Computed values

Zr3S3SeTe2 [Cm], -1.5% biaxial strain in the (001) plane
functional: r2SCAN+D3(BJ)
unit-cell edge length a: 6.296 angstrom
b-axis lattice constant: 10.89 angstrom
lattice parameter c: 6.996 angstrom
density: 5.039 g/cm3
average distance from each atom to its closest neighbor: 2.639 angstrom
shortest bond length from Zr to its first coordination sphere: 2.536 angstrom

TaCo3 [Pmmn, orthorhombic]
functional: EAM (force field)
remark: without LO-TO splitting
ω_max(Γ): 303 cm^-1

ScHfGe4 [Pm, monoclinic]
functional: r2SCAN+SOC
volume per atom: 18.0 Å^3/atom

Sc6InBi2S3 [C2/m, monoclinic], on the lattice of Sc6InGa2S3
functional: PBEsol
density of states N(E) averaged over approximately EF ± 0.4 eV: 0.561 states/eV per atom

HfMnRuRh [F-43m, cubic]
functional: PBEsol
density of states N(E) averaged over approximately EF ± 0.2 eV: 0.692 states/eV per atom
mean Fermi velocity ⟨vF⟩: 2.392 10⁵ m/s
spin polarization near the Fermi level: 70.03 %
maximum site-projected spin moment: 3.583 μB

CrGeF6 [R-3, rhombohedral]
functional: MACE-MPA-0 (machine-learned potential)
volume per atom: 15.0 Å^3/atom

Ba2CaSnTe4 [P2/m, monoclinic]
functional: r²SCAN
unit-cell edge length a: 8.244 angstrom
b-axis lattice constant: 4.752 angstrom
lattice parameter c: 8.262 angstrom
density: 5.133 g/cm3
average distance from each atom to its closest neighbor: 3.311 angstrom
cell angle beta (conventional cell): 109.3 °

NbVN2 [P3m1, trigonal], on the lattice of NbAlN2
functional: HISS+SOC
density of states N(E) averaged over approximately EF ± 0.2 eV: 0.225 states/eV per atom
mean Fermi velocity ⟨vF⟩: 5.201 10⁵ m/s

Zn4CuGaAs [P4/mmm, tetragonal]
functional: HISS+SOC
density of states N(E) averaged over approximately EF ± 0.2 eV: 0.282 states/eV per atom

Cu4BP [P4/mmm]
functional: PBEsol
elastic tensor component C33: 225.2 GPa
elastic tensor component C44: 70.77 GPa
orientationally averaged unscreened plasma frequency: 7.668 eV
Drude plasma frequency for light polarized in the basal plane: 7.805 eV
Drude ħω_p (c-axis component): 7.385 eV
product of resistivity and electron mean free path, averaged over directions: 6.919 10⁻¹⁶ Ω m²

TiAg [P-3m1], 4 + 4 superlattice
functional: rMS-RPBEl
volume per atom: 17.4 Å^3/atom
experimental value: TiAg (P4/mmm): volume 17.17 Å³/atom (diffraction)

CrNi5 [P-62m, hexagonal]
functional: PBEsol
lowest optical phonon frequency at Γ (imaginary shown as negative): 158.2 cm^-1